Computed values

formula, space group, system, theory, remark, result, observed
AuCuS, Cmcm, -, HSE03, -, calculated smallest direct gap 1.119 eV, -
SnClI, Pnma, -, LDA (VWN), -, calculated smallest direct gap 2.301 eV, -
MgZn₂Cl₆, C2/m, fixed MgMn₂Cl₆ cell, r2SCAN meta-GGA, -, calculated smallest direct gap 4.977 eV, -
GaSF, Amm2, -, HSE06+D3, -, calculated smallest direct gap 3.906 eV, -
BeGa₂SiN₄, I4̄2m, -, DFT-LDA, -, calculated smallest direct gap 3.575 eV, -
HfZrSnO₆, P3m1, -, DFT (PBEsol), -, calculated smallest direct gap 3.056 eV, -
Ge₂Bi₂Se₅, -, free-standing 2D crystal, r2SCAN meta-GGA, -, calculated smallest direct gap 0.960 eV, -
huntite-type YAl₃B₄O₁₂, -, P = 12 GPa, HSE12s, -, calculated smallest direct gap 7.981 eV, YAl3B4O12 (R32) at ambient pressure: optical gap 7.5 eV (ultraviolet transmission cutoff)
ordered Ga₀.₂Al₀.₈As₀.₄Sb₀.₆, I4̄m2, -, DD-PBE0, -, calculated smallest direct gap 1.392 eV, -
CsH₅P₂O₈, P1̄, +3% (100) biaxial strain, HSE06 hybrid DFT, -, calculated smallest direct gap 7.594 eV, -
orthorhombic tridymite (silicon dioxide), C222₁, -, HISS, -, calculated smallest direct gap 8.406 eV, "SiO2 (P42/mnm): optical gap 8.75 eV (single crystal, 290 K, optical absorption threshold)"
ordered Al₂Si₁.₅Ge₀.₅O₇, R3̄m, -, GW (G₀W₀@PBE), -, calculated smallest direct gap 5.502 eV; median energy of the optical transitions 14.79 eV, -
LiLa₂NbO₆, P2₁/c, +2.4% (001) biaxial strain, r2SCAN meta-GGA, -, calculated smallest direct gap 3.955 eV, -
C18H4F4N4S4, P-1, at 3 GPa, r2SCAN+rVV10, -, calculated smallest direct gap 1.390 eV, -
C₂N₂S₂Se, Pnma, P = 1 GPa, HSE06+D3(BJ), -, calculated smallest direct gap 3.366 eV; hole mass (harmonic mean over directions) 1.840 m_e, -
BaCaAsH, P6₃mc, fixed BaCaPH cell, GW (G₀W₀@HSE06), -, calculated smallest direct gap 2.893 eV, -
beta-TaNO, -, -, r2SCAN0, -, calculated smallest direct gap 4.408 eV, "smallest direct gap 2.67 eV (powder, optical)"
YGeNO₂, Imma, -, M05, -, calculated smallest direct gap 3.764 eV, -
Ag₃CuSe₂, R3̄m, -, HSEsol, -, calculated smallest direct gap 2.197 eV, -
ordered SnSe₀.₅Te₀.₅, -, "free-standing 2D crystal, biaxially strained in plane by -1.2%", GW (G₀W₀@r2SCAN), -, calculated smallest direct gap 0.809 eV, -
antimony trihydride (SbH₃), Ama2, -, sX-LDA, doubtful: it relaxed to a cell whose proportions differ from the given one's by over 8%, calculated smallest direct gap 3.277 eV, -
BaCaCdP₂, Cmc2₁, -, AM05, -, calculated smallest direct gap 1.054 eV, -
Pb₃SSe₂, P3̄m1, -1.5% (0001) biaxial strain, PBEsol0, -, calculated smallest direct gap 1.141 eV, -
alpha-selenium(IV) oxide, -, P = 4.5 GPa, rev-vdW-DF2, -, calculated smallest direct gap 3.483 eV, -